First-principles data

* Sc3Fe2CoSn3 (P-62m, hexagonal): PBE magnetic moment per atom 0.33 μ_B/atom
* ordered Cd0.5Zn0.5S0.75Se0.25 (P3m1, trigonal), (0001) in-plane biaxial strain of +1.5%, no out-of-plane cell relaxation: Stillinger-Weber (force field) total energy per atom referenced to zero strain 5.585 meV/atom, average in-plane normal stress (+ tensile, − compressive) 2.558 GPa
* RuCoAl2 (Fm-3m, cubic): PET-OMat-S (machine-learned potential) atomic volume 12.6 Å3/atom
* ZnGa2S4 (R-3m, rhombohedral): PET-OMAD-S+D3(BJ) (machine-learned potential) formation energy from the elements -0.77 eV/atom
* ordered Hf0.5Ti0.5N (P-6m2, hexagonal): PET-OMAD-S (machine-learned potential) lowest zone-center optical phonon frequency (negative if imaginary) 184.1 cm^-1
* ordered Mg0.5Zn0.5O (P3m1, trigonal), +2% (0001) biaxial strain: PBEsol+D3 (remark: doubtful: it relaxed to a cell whose proportions differ from the given one's by over 8%; without LO-TO splitting) maximum zone-center phonon frequency (no LO-TO splitting) 633 cm^-1
* Ru3Ir (Pmm2): PBE DOS within ~0.2 eV of E_F 0.856 states/eV per atom
* ordered Hf0.25Ti0.75O2 (Cm, monoclinic), +2.4% (001) biaxial strain: PBE directionally averaged hole effective mass (harmonic mean) 1.402 m0
* Cs2PtC2 (P-3m1): TPSS electron band mass 0.34 m0
* Mg3Se2Te (P63mc, hexagonal): PET-OMAD-S+D3(BJ) (machine-learned potential) C44 10.81 GPa, Poisson's ratio from the Hill-averaged bulk and shear moduli 0.382, longitudinal sound speed in the polycrystalline material 4.074 km s⁻¹, polycrystalline transverse sound velocity 1.780 km s⁻¹, elastic Debye temperature θ_D 198.6 K
* LiPbN (P42/mmc, tetragonal), at 3 GPa: RPBE DOS within ~0.2 eV of E_F 0.242 states/eV per atom
* D019 Ti3Ga, (0001) in-plane biaxial strain of +1.5%, no out-of-plane cell relaxation: r2SCAN (remark: without LO-TO splitting) maximum zone-center phonon frequency (no LO-TO splitting) 282 cm^-1
* MoS2, two-dimensional structure, +1.2% in-plane biaxial strain: LDA conduction band minimum below the vacuum level 4.37 eV
* ZrSSe (P-3m1, trigonal), using the SnSSe cell parameters: PBE+D3(BJ) (remark: doubtful: differences from other cells or methods may come from unequal k-meshes, smearings or other settings) polycrystalline shear modulus in the Voigt-Reuss-Hill approximation 23.77 GPa, E_Hill 56.76 GPa, C11 110.4 GPa, C12 18.55 GPa, C13 6.32 GPa, C33 36.81 GPa
* TiB (Pnma, orthorhombic), applied [100]–[001] shear of +4.5%: MACE-MPA-0 (machine-learned potential) total energy per atom referenced to zero strain 8.852 meV/atom, τ_shear 5.997 GPa
* ordered Cs0.5Rb0.5Cl0.5I0.5 (P4mm, tetragonal), (001) in-plane biaxial strain of -3.6%, no out-of-plane cell relaxation: PBEsol (remark: without LO-TO splitting) maximum zone-center phonon frequency (no LO-TO splitting) 114 cm^-1
* ordered Ge0.75Si0.25O2 (C2/m, monoclinic), +1% axial strain in the [001] direction: r2SCAN atomic volume 9.0 Å3/atom
* ordered Zr0.5Hf0.5WSi2 (Pm, monoclinic): PBEsol atomic volume 15.4 Å3/atom
* ordered Ge0.9375Si0.0625 (P3m1, trigonal), -1.2% (0001) biaxial strain: PBE average in-plane normal stress (+ tensile, − compressive) -1.883 GPa
* InGa5Sb6 (Cm, monoclinic): PBE formation energy from the elements -0.15 eV/atom
* ordered Cs0.5Na0.5Cl0.5I0.5 (R3m, rhombohedral): LDA electron band mass 0.34 m0
* ordered Sr0.5Ca0.5O (Pnma, orthorhombic): PBE (remark: doubtful: it includes the strain energy of another functional's geometry) formation energy from the elements -2.75 eV/atom
* Al3AsSb2 (I-4m2, tetragonal): AM05 atomic volume 27.4 Å3/atom
* La2CuSi (P4/mmm, tetragonal): PBE density ρ 6.153 g/cm3, mean NN distance 3.184 Å, cell length a 3.639 Å, lattice constant c 7.530 Å, average Si-site bond length (14 nearest neighbors) 3.394 Å
* ordered WS1.5Se0.5, two-dimensional structure, uniaxially strained by +3% along a shortest lattice vector: GFN1-xTB (tight binding) total energy per atom referenced to zero strain 8.574 meV/atom, uniaxial stress as force per unit width (positive for tension) 2.926 N/m
* wurtzite ZnS, B4-type starting model: Stillinger-Weber (force field) atomic volume 19.7 Å3/atom [experimental value: volume 19.81 Å³/atom (diffraction)]
* ordered Mg0.25Cd0.5Zn0.25S (P3m1, trigonal): PBEsol (remark: without LO-TO splitting) maximum zone-center phonon frequency (no LO-TO splitting) 367 cm^-1
* macedonite (PbTiO3): PBEsol formation energy from the elements -2.42 eV/atom [experimental value: formation enthalpy -1145.2 kJ/mol (tetragonal, 298 K)]
* ordered Ba0.5Sr0.5Bi3 (P4/mmm, tetragonal), -1% axial strain in the [100] direction: PET-OMAD-S (machine-learned potential) atomic volume 31.6 Å3/atom
* Cu6GaBi (P-6m2): PET-OMat-S (machine-learned potential) (remark: without LO-TO splitting) maximum zone-center phonon frequency (no LO-TO splitting) 209 cm^-1
* Cd2ZnCl6, two-dimensional structure: PBE mean NN distance 2.562 Å, vertical distance between the top and bottom atoms 2.956 Å, cell length a 3.789 Å, unit cell dimension b 19.74 Å, average Cd-site bond length (6 nearest neighbors) 2.657 Å
* A15 Mo3Ga (Pm-3n), +1.5% uniaxial strain along [001]: r2SCAN DOS within ~0.2 eV of E_F 0.431 states/eV per atom, total energy per atom referenced to zero strain 3.799 meV/atom, σ (uniaxial, tension positive) 5.506 GPa